formula & symmetry & case & functional & calculated smallest direct gap [eV] & expt. \\
\hline
cubic BrRb & Pm$\bar{3}$m & strained +6.75% in shear between [001] and [110] & GW (G₀W₀@PBE) & 7.037 & unstrained BrRb (rocksalt, Fm-3m): band gap = 7.4 eV \\
orthorhombic AsCaClSr & Pmmm & - & PBE0 & 1.396 & - \\
trigonal S$_{3}$SeTe$_{2}$Zn$_{6}$ & P31m & - & HSEsol & 1.542 & - \\
GeSe & - & sheet, +1.5% biaxial strain in its plane & revPBE & 0.892 & - \\
cubic B$_{4}$P$_{3}$Sb & P$\bar{4}$3m & +2% (110) biaxial strain & HSE06@PBE & 1.392 & - \\
hexagonal InS & P6$_{3}$/mmc & fixed InSe cell & LDA & 0.362 & unstrained InS (β, orthorhombic): smallest direct gap = 2.58 eV \\
tetragonal AlLiO$_{2}$ & P4mm & - & LDA & 1.739 & - \\
orthorhombic SSn & Pnma & -2.4% (010) biaxial strain & HSE06 & 1.088 & unstrained SSn (alpha-SSn, orthorhombic Pnma): smallest direct gap = 1.3 eV (single crystal, 300 K, spectroscopic ellipsometry) \\